Simulation summary

formula & symmetry & system & theory & result & observed \\
\hline
NaPt4Si4 (sodium platinum silicide) & I422 & - & r2SCAN & bulk modulus 142 GPa & - \\
Ba5Nb5O17 & Immm & - & PBEsol & modulus of elasticity in shear 62 GPa; Young's modulus 155 GPa & - \\
Nd2CdSb4 (neodymium cadmium antimonide) & P-4m2 & - & r2SCAN+rVV10 & bulk modulus 61 GPa & - \\
1T-IrTe2 & - & - & r2SCAN+D4 & atomic volume 24 A^3/atom & IrTe2 (C2): volume = 23.77 Å³/atom (100 K, diffraction) \\
KLa2CuSe4 (potassium lanthanum copper selenide) & Cmcm & V_Cu & the study of a defect (r2SCAN+rVV10, against HSE06's band edges) & defect formation energy at mid-gap under the most favorable growth conditions 0.63 eV & - \\
Y4O4S3 & Amm2 & - & r2SCAN & calculated energy band gap 2.4 eV & - \\
BaPd5As3 (barium palladium arsenide) & Cmcm & H_i & r2SCAN & H-induced change in net cell magnetic moment (one atom added) 0.00 μB & - \\
PdV2O6 & P-1 & - & r2SCAN & density 4.90 g/cc; formation energy with respect to competing phases 18 meV per atom; cohesive energy (E_coh) 5.43 eV atom⁻¹ & - \\